We ran hybrid DFT (HSE06) on Ga1 N4 Sc2 Y1 (Pm) and found that its calculated maximum bandgap in the neighbourhood of the Fermi energy is 2.832 eV and its calculated energy gap between occupied and unoccupied states is 2.832 eV.
We ran r²SCAN+D3(BJ)-ATM on F5 Pd1 Sr1 (C2/c) (remark: doubtful: a missing or small moment may come from starting with too little spin, or none) and found that its calculated maximum bandgap in the neighbourhood of the Fermi energy is 0.505 eV and its calculated energy gap between occupied and unoccupied states is 0.000 eV.
We ran DFT-PBEsol on Ge1 O8 Ti1 Zr2 (C222) and found that its calculated maximum bandgap in the neighbourhood of the Fermi energy is 2.906 eV and its calculated energy gap between occupied and unoccupied states is 2.906 eV.
We ran DD-RSH-CAM on a silicon atom occupying a tin lattice site in lead metastannate (R-3c) (1 out of 6) and found that its calculated maximum bandgap in the neighbourhood of the Fermi energy is 3.512 eV and its calculated energy gap between occupied and unoccupied states is 3.512 eV. In the lab, undoped PbSnO3 (Fd-3m) shows a band gap of 2.8 eV (powder, UV-vis diffuse reflectance).
When strontium carbonate (Imm2) is calculated with DFT (LDA), the calculated maximum bandgap in the neighbourhood of the Fermi energy is 4.249 eV and the calculated energy gap between occupied and unoccupied states is 4.249 eV.
When Zn3Mo2O9 (P21/m) is calculated with N12-SX, the calculated maximum bandgap in the neighbourhood of the Fermi energy is 4.706 eV and the calculated energy gap between occupied and unoccupied states is 4.706 eV.
When a gallium atom occupying a silicon lattice site in Cu2 S2 Se2 Si1 Zn1 (Fmm2) (1 out of 4) is calculated with hybrid DFT (HSE06), the calculated maximum bandgap in the neighbourhood of the Fermi energy is 1.865 eV and the calculated energy gap between occupied and unoccupied states is 0.000 eV.
We ran hybrid DFT (HSE06) on V substituting for Mg in MgO (Fm-3m) (1 in 27) and found that its calculated maximum bandgap in the neighbourhood of the Fermi energy is 3.273 eV, its calculated energy gap between occupied and unoccupied states is 3.273 eV, its total spin magnetic moment of the cell is 3 Bohr magnetons and its maximum spin magnetic moment on a single atom is 2.383 Bohr magnetons. Experimentally, undoped MgO (Fm-3m) has a band gap of 7.7 eV (direct, optical).
We ran hybrid DFT (HSE06) on Pb2 S1 Se5 Sn4 (P1) (remark: doubtful: this method may have relaxed the cell to another structure than the given one) and found that its calculated maximum bandgap in the neighbourhood of the Fermi energy is 0.362 eV and its calculated energy gap between occupied and unoccupied states is 0.362 eV.
We ran optB86b-vdW on Cl2 O5 Sb4 (P21/c) and found that its calculated maximum bandgap in the neighbourhood of the Fermi energy is 2.639 eV and its calculated energy gap between occupied and unoccupied states is 2.639 eV. When it is measured, the band gap is 3.37 eV (monoclinic, powder, UV-vis diffuse reflectance).
We ran hybrid DFT (HSE06) on As substituting for N (site 2 of 5) in Sc3Ga3Al2N8 (C2/m) (1 in 24) and found that its calculated maximum bandgap in the neighbourhood of the Fermi energy is 2.553 eV and its calculated energy gap between occupied and unoccupied states is 2.553 eV.
When a chlorine atom occupying a sulfur lattice site in ordered MgS0.25Te0.75 (Pmn21) (1 out of 4) is calculated with DFT-PBEsol, the calculated maximum bandgap in the neighbourhood of the Fermi energy is 2.200 eV and the calculated energy gap between occupied and unoccupied states is 0.000 eV.
We ran hybrid DFT (HSE06) on a lithium atom occupying a zinc lattice site in Ge2 Na2 Se6 Zn1 (Fmmm) (1 out of 4) and found that its calculated maximum bandgap in the neighbourhood of the Fermi energy is 2.367 eV and its calculated energy gap between occupied and unoccupied states is 0.000 eV. Experiment gives undoped Ge2 Na2 Se6 Zn1 (tetragonal) a band gap of 2.36 eV.
When a chlorine atom occupying a selenium lattice site in F2 Mn2 O1 Se2 Sr2 (I4/mmm) (1 out of 8) is calculated with hybrid DFT (HSE06), the calculated maximum bandgap in the neighbourhood of the Fermi energy is 2.491 eV and the calculated energy gap between occupied and unoccupied states is 0.000 eV.
We ran hybrid DFT (HSE06) on Na substituting for Ca in BaCaGe (Pnma) (1 in 8) and found that its calculated maximum bandgap in the neighbourhood of the Fermi energy is 0.506 eV and its calculated energy gap between occupied and unoccupied states is 0.000 eV.
We ran B3LYP on CrAs2 (Pnn2) and found that its calculated maximum bandgap in the neighbourhood of the Fermi energy is 0.762 eV, its calculated energy gap between occupied and unoccupied states is 0.762 eV and its maximum spin magnetic moment on a single atom is 2.607 Bohr magnetons.
When Bi1 Li1 O6 Sc2 (R3) is calculated with HISS, the calculated maximum bandgap in the neighbourhood of the Fermi energy is 4.694 eV, the calculated energy gap between occupied and unoccupied states is 4.694 eV, the G_Hill is 66.23 GPa, the VRH Young's modulus is 167.5 GPa, the c11 is 237.7 GPa and the c12 is 99.90 GPa.
When an antimony atom occupying a manganese lattice site in Ge1 Mn1 Na2 O4 (Pc) (1 out of 4) is calculated with DD-r²SCANH, the calculated maximum bandgap in the neighbourhood of the Fermi energy is 2.379 eV, the calculated energy gap between occupied and unoccupied states is 2.311 eV, the total spin magnetic moment of the cell is 16 Bohr magnetons and the maximum spin magnetic moment on a single atom is 4.311 Bohr magnetons.
We ran GW (G0W0@r²SCAN) on a neutral aluminum antisite on the indium site in Al1 Be1 In1 Se4 (I-4) (56-site supercell) and found that its calculated maximum bandgap in the neighbourhood of the Fermi energy is 2.889 eV and its calculated energy gap between occupied and unoccupied states is 2.889 eV.
We ran hybrid DFT (HSE06) on a tin atom occupying a germanium lattice site in alpha-germanium telluride (1 out of 27) and found that its calculated maximum bandgap in the neighbourhood of the Fermi energy is 0.830 eV and its calculated energy gap between occupied and unoccupied states is 0.830 eV. As measured, undoped GeTe (R3m) has an optical gap of 0.5 eV.
When a neutral tin antisite on the germanium site (next to 4 Si) in Ge2 Si7 Sn3 (P3m1) (48-site supercell) is calculated with hybrid DFT (HSE06), the calculated maximum bandgap in the neighbourhood of the Fermi energy is 0.709 eV and the calculated energy gap between occupied and unoccupied states is 0.709 eV.
We ran hybrid DFT (HSE06) on a neutral Ge-on-Si antisite (site 4 of 4) in SnSi7Ge8 (P-42m) (32-atom cell) and found that its calculated maximum bandgap in the neighbourhood of the Fermi energy is 1.045 eV and its calculated energy gap between occupied and unoccupied states is 1.045 eV.
When a vanadium atom occupying a zinc lattice site (site 2 of 2) in 4H-zinc sulphide (P63mc) (1 out of 16) is calculated with r²SCAN+D3(BJ) (remark: doubtful: the run may have ended in a false, metastable or unconverged electronic or spin state), the calculated maximum bandgap in the neighbourhood of the Fermi energy is 0.993 eV and the calculated energy gap between occupied and unoccupied states is 0.000 eV. When undoped ZnS (4H, P63mc) is measured, the band gap is 3.85 eV.
We ran HISS+SOC on B1 Cu1 Hg2 Se4 (I-4) and found that its calculated maximum bandgap in the neighbourhood of the Fermi energy is 1.135 eV and its calculated energy gap between occupied and unoccupied states is 1.135 eV.
When Ga substituting for In in In2Al3Sb5 (Cm) (1 in 6) is calculated with DFT-PBEsol, the calculated maximum bandgap in the neighbourhood of the Fermi energy is 0.599 eV and the calculated energy gap between occupied and unoccupied states is 0.599 eV.
When a phosphorus atom occupying an antimony lattice site in Al3 As2 In1 Sb2 (P-4m2) (1 out of 8) is calculated with hybrid DFT (HSE06), the calculated maximum bandgap in the neighbourhood of the Fermi energy is 1.545 eV and the calculated energy gap between occupied and unoccupied states is 1.545 eV.
We ran hybrid DFT (HSE06) on S substituting for O (site 3 of 5) in BaTiO3 (C2221) (1 in 18) and found that its calculated maximum bandgap in the neighbourhood of the Fermi energy is 2.380 eV and its calculated energy gap between occupied and unoccupied states is 2.380 eV. As measured, undoped BaTiO3 (tetragonal, P4mm) has a band gap of 3.3 eV.
When boron nitride (P-6m2) is calculated with rVV10, the calculated maximum bandgap in the neighbourhood of the Fermi energy is 4.299 eV and the calculated energy gap between occupied and unoccupied states is 4.299 eV. As measured, BN (P-6m2) has an optical gap of 6.04 eV (deep-UV cryogenic micro-photoluminescence of the exciton).
When Mg2SeTe (R-3m) is calculated with hybrid DFT (HSE06), the calculated maximum bandgap in the neighbourhood of the Fermi energy is 1.172 eV and the calculated energy gap between occupied and unoccupied states is 1.172 eV.
We ran r²SCAN0 on an iron atom occupying a silicon lattice site in chalcopyrite cadmium silicon arsenide (dopant: Fe, 25%) and found that its calculated maximum bandgap in the neighbourhood of the Fermi energy is 0.701 eV, its calculated energy gap between occupied and unoccupied states is 0.000 eV, its total spin magnetic moment of the cell is 4 Bohr magnetons and its maximum spin magnetic moment on a single atom is 3.778 Bohr magnetons. Experiment gives undoped CdSiAs2 (I-42d) a band gap of 1.55 eV.
When Cs1 F3 V1 (Pm-3m) is calculated with OFR2, the calculated maximum bandgap in the neighbourhood of the Fermi energy is 2.166 eV and the calculated energy gap between occupied and unoccupied states is 2.166 eV.
We ran r²SCAN+rVV10 on an aluminum atom occupying an oxygen lattice site in Fe1 La2 Li1 O6 (R-3) (1 out of 24) (remark: not the ground state) and found that its calculated maximum bandgap in the neighbourhood of the Fermi energy is 0.684 eV and its calculated energy gap between occupied and unoccupied states is 0.684 eV.